At the DD-RSH-CAM level, C$_{18}$H$_{10}$Cl$_{2}$O$_{2}$S$_{2}$ (space group P-1) (at 8 GPa) shows a calculated minimum direct band gap of 2.382 eV. In experiments on C18H10Cl2O2S2 (P-1) at ambient pressure, the optical gap is 2.08 eV (295 K, optical spectroscopy).
According to TASK, Ge$_{2}$PtSe$_{2}$Te$_{2}$ (space group C2/m) has a calculated minimum direct band gap of 0.364 eV.
At the B1WC level, SnPSe (space group Pnna) shows a calculated minimum direct band gap of 2.260 eV.
At the DFT-LDA level, InGa5Te3Se3 (space group Cm) (+0.5% biaxial strain in the (001) plane) shows a calculated minimum direct band gap of 0.848 eV.
According to HSE12s, CsScS2 (space group P63/mmc) has a calculated minimum direct band gap of 3.708 eV.
At the HSEsol level, Sn$_{3}$S$_{2}$Se$_{4}$ (space group P3m1) shows a calculated minimum direct band gap of 1.657 eV.
At the GLLB-SC level, SbSe$_{2}$ (space group C2/m) shows a calculated minimum direct band gap of 1.603 eV.
According to TPSS, SrAg$_{2}$SnS$_{4}$ (space group I222) (-2.4% uniaxial strain along [010]) has a calculated minimum direct band gap of 1.152 eV.
At the r2SCAN-L level, Cs$_{2}$KSbF$_{6}$ (space group Fm-3m) shows a calculated minimum direct band gap of 4.447 eV.
At the hybrid DFT (HSE06) level, AuSb$_{3}$O$_{6}$ (space group P2/m) (on the lattice of AuBi3O6) shows a calculated minimum direct band gap of 1.814 eV.
According to AK13, ordered Si$_{0.8}$Ge$_{0.2}$S$_{0.2}$Se$_{1.8}$ (space group Cm) has a calculated minimum direct band gap of 1.054 eV.
At the hybrid DFT (HSE06) level, CSi$_{5}$ (space group C222) (+1.5% biaxial strain in the (010) plane) shows a calculated minimum direct band gap of 0.580 eV.
At the HSE06+D3 level, C$_{10}$H$_{6}$Se$_{2}$ (space group P-1) (+1% biaxial strain in the (001) plane) shows a calculated minimum direct band gap of 3.241 eV.
According to PBEsol+D3(BJ), C2H2Cl4 (space group P21/c) (at 0.5 GPa) has a calculated minimum direct band gap of 5.180 eV.
According to evGW0@PBEsol, AsCl3 (space group P21/c) (at 8 GPa) has a calculated minimum direct band gap of 4.354 eV.
At the hybrid DFT (HSE06) level, Sr$_{2}$Cu$_{2}$O$_{5}$ (space group Pbam) (-1% uniaxial strain along [001]) (remark: doubtful) shows a calculated minimum direct band gap of 0.853 eV.